Crystal	Symmetry	System	Method	Remark	Result	experiment
(101̄1) CuSb surface	P6₃/mmc, hexagonal	slab: large	r²SCAN	-	DFT-r2SCAN adsorption energy of atomic hydrogen 0.385 eV	-
Sc4HfN5	Immm	-	r²SCAN	-	equilibrium crystal shape (ECS) elongation 1; ECS flatness 1.004; Wulff-shape surface energy Σγ_hkl A_hkl/ΣA_hkl 1.47 J/m^2; formation energy of a 5 nm nanoparticle -2.030 eV/atom; degree of sphericity of the equilibrium crystal habit 0.81	-
Pr2PdBi4	P-4m2	-	r2SCAN+rVV10	4f moments left out	net spin moment 0.00 μB/atom	-
MnCoAl5	P4/mmm	-	r²SCAN	-	spin polarization of the current (negative for minority spin) 32 %; minimum plasma frequency over all directions 4.96 eV; largest principal plasma frequency 5.21 eV; electron mean free path–resistivity product λρ_0 14.2 10⁻¹⁶ Ω m²; product of bulk resistivity and mean free path along the most favourable axis 13.4 10⁻¹⁶ Ω m²; highest ρλ among the transport axes 16.1 10⁻¹⁶ Ω m²	-
(110) MnGa₂ surface	P1̄, triclinic	-	r²SCAN	-	surface energy σ 0.96 J/m^2	-
(010) HoNiGa₄ surface	Cmcm, orthorhombic	no spin	r²SCAN	-	E_vac − EF 4.34 eV	-
MnPt₅	C2/m, monoclinic	elements: metals	r²SCAN	-	energy cost of the most favourable interchange of two atoms of different species 0.07 eV	-
Ta₁₁Cr₄	P4₂/mnm, tetragonal	-	r²SCAN	-	formation energy 0.06 eV/atom	-
(010) Li₄Ni₃Ti₅O₁₆ surface	Cm, monoclinic	-	r2SCAN+U+rVV10	-	surface energy σ 1.44 J/m^2	-
Ir₇TcN₁₆	P1, triclinic	-	r²SCAN	-	site magnetic moment (max.) 1.11 μ_B; saturation magnetic polarisation Js 0.00 T; ferromagnetic stabilization energy relative to the lowest competing magnetic order -20 meV per magnetic atom	-
CoPd	Cmcm	-	r²SCAN	-	ρ 10.46 g/cm3; decomposition energy ΔEd (compound minus competing phases) 50 meV/atom; cohesive energy Ec 4.38 eV/atom; Fermi-level density of states 0.59 per eV per atom	-
Lu₂₄Cu₂₃AlO₇₂	P1̄, triclinic	-	r2SCAN+U	-	net spin moment 0.00 μB/atom	-
BaSi₄O₉	P6̄c2, hexagonal	-	G0W0 with the Bethe-Salpeter equation (from r2SCAN)	-	energy of the lowest-lying direct excitonic state at the G₀W₀+BSE level 7.07 eV; computed exciton binding energy included in the optical gap 0.80 eV	-
Ni₃AlO₆	P3̄m1, trigonal	-	r²SCAN	-	ρ 5.07 g/cm3; cohesive energy Ec 5.04 eV/atom; Fermi-level density of states 0.22 per eV per atom	-
Ti16CoC8As7	Amm2	-	r²SCAN	-	ρ 5.67 g/cm3; decomposition energy ΔEd (compound minus competing phases) 78 meV/atom; cohesive energy Ec 5.95 eV/atom; Fermi-level density of states 0.50 per eV per atom	-
YBiO₄	P2/c, monoclinic	-	r²SCAN	-	formation energy -2.21 eV/atom	-
Sc4V23Ge24Sb	C2	(010) surface	r²SCAN	-	surface energy σ 1.40 J/m^2	-
Ag2In2GeSe6	Cc	-	HSE06	-	computed minimum direct energy gap 1.36 eV; computed SOC-corrected band gap 1.34 eV	band gap 1.62 eV (100 K, optical absorption edge), optical gap 1.55 eV (single crystal, 300 K, at fixed absorption level 300 cm-1, optical transmission)
SrCu₃Al₅	Cmcm, orthorhombic	-	r2SCAN, from the Fermi surface	-	average plasma frequency ωp 4.37 eV	-
AgAuS2	C2/m	-	vdW-DF3-opt2	-	net spin moment 0.00 μB/atom	-
Y₂SiSe	I4₁/amd, tetragonal	-	r2SCAN+rVV10	-	net spin moment 0.00 μB/atom	-
Zr₃InS	Cmcm, orthorhombic	-	r2SCAN+rVV10	-	atomic volume 20.9 Å^3/atom	-
Si₁₅AsF₆₄	P4̄3m, cubic	-	rev-vdW-DF2	-	formation energy -3.10 eV/atom	-
Hf₄C₃Sb	P6₃/mmc, hexagonal	-	r2SCAN+rVV10	-	formation energy -1.00 eV/atom	-
Li₆Ag₂Sn	P3̄m1, trigonal	-	r2SCAN+rVV10	-	atomic volume 16.8 Å^3/atom	-
(101) Pb₁₆Zr₁₂Ti₃RuO₄₈ surface	P1, triclinic	-	r²SCAN	-	surface energy σ 0.83 J/m^2	-
Bi₃SbTe₆	R3̄m, rhombohedral	-	r2SCAN+rVV10	-	energy cost of the most favourable interchange of two atoms of different species -0.01 eV	-
(112̄3) Ag₂₄OS₇F₈ surface	R3, rhombohedral	-	r²SCAN	-	surface energy σ 0.37 J/m^2	-
MnGaGe	P4/nmm, tetragonal	-	r²SCAN	-	energy cost of the most favourable interchange of two atoms of different species 0.19 eV	-
(111) AgCu₂AsSe₄ surface	I4̄2m, tetragonal	-	r2SCAN+rVV10	-	surface energy σ 0.47 J/m^2	-
Mg₂HgS₃	Cmc2₁, orthorhombic	-	r2SCAN+rVV10	-	ρ 4.08 g/cm3; decomposition energy ΔEd (compound minus competing phases) 53 meV/atom; cohesive energy Ec 3.43 eV/atom	-
(010) GeAs₂ surface	Pbam, orthorhombic	-	r2SCAN+D4	-	surface energy σ 0.16 J/m^2	-